orthorhombic Fe₄NiPt in Cmmm, No. 65, (001) plane strained biaxially by +1.6%, remaining dimensions unchanged by PBEsol (remark: doubtful) => elastic strain energy 7.245 meV atom⁻¹
lithium niobite (LiNbO₂), -1.5% [11̄00] uniaxial strain by r2SCAN => volume per atom 9.4 A^3/atom; vs experiment: unstrained LiNbO2 (P63/mmc): volume 9.66 Å³/atom (diffraction)
monoclinic Cu₂FeNi₄ in C2/m, No. 12 by PET-OMat-S (machine-learned potential) (remark: without LO-TO splitting) => top zone-centre optical mode 277 cm^-1
monoclinic C₂H₉N₁₁O₈ in C2/c, No. 15 by HSE06+D3(BJ) => electron effective mass m* 4.88 m₀
hexagonal AgBaBi in P6₃/mmc, No. 194, +3% (112̄0) biaxial strain by PBEsol => elastic strain energy 11.78 meV atom⁻¹, average of the two in-plane principal stresses (tension taken as positive) 1.946 GPa
MgZn2SeTe2 in P3m1 by HSE06 => E_form -0.80 eV/atom
Ta2Sn3SSe9 in P3m1 by r2SCAN+rVV10 => volume per atom 24.4 A^3/atom
tetragonal Al₉Nb₄NiRu₂ in P4mm, No. 99 by PET-OMat-S (machine-learned potential) => G_VRH 58.38 GPa, Hill Young's modulus E_H 154.3 GPa, elastic stiffness constant C11 206.2 GPa, elastic stiffness constant C12 118.3 GPa, elastic stiffness constant C13 114.1 GPa, elastic stiffness constant C33 192.7 GPa
Mn3As in Cmcm by r2SCAN (remark: not the ground state) => E_form -0.19 eV/atom
monoclinic Fe₄Mo₃NbTi₄ in P2/m, No. 10, 4 GPa by r2SCAN-L => density of states within about 0.4 eV of the Fermi energy 1.042 states/eV per atom
scheelite-type O₄ScV, uniaxial strain ∥ [110]: -2.4%, transverse dimensions constant by HSE06 => theoretical bandgap energy 3.99 eV; vs experiment: unstrained O4ScV (I41/amd): optical gap 3.49 eV (77 K, lowest band of the luminescence excitation spectrum)
orthorhombic CN₂V₃W in Imm2, No. 44, +1.2% (010) biaxial strain by PBEsol => density of states within about 0.2 eV of the Fermi energy 0.609 states/eV per atom, elastic strain energy 6.456 meV atom⁻¹, average of the two in-plane principal stresses (tension taken as positive) 8.677 GPa
K2BaSnI6 in R3, at 2 GPa by GLLB-SC => theoretical bandgap energy 4.56 eV
monoclinic F₁₁La₇O₅ in C2, No. 5 by HSE06 => theoretical bandgap energy 6.79 eV
Co3Pd4Ni in Pmm2, -1% uniaxial strain along [010] by EAM (force field) => volume per atom 13.1 A^3/atom
monoclinic As₄Ni₂Pd₂TiZr₂ in Pm, No. 6 by PET-OMat-S+D3(BJ) (machine-learned potential) (remark: without LO-TO splitting) => top zone-centre optical mode 298 cm^-1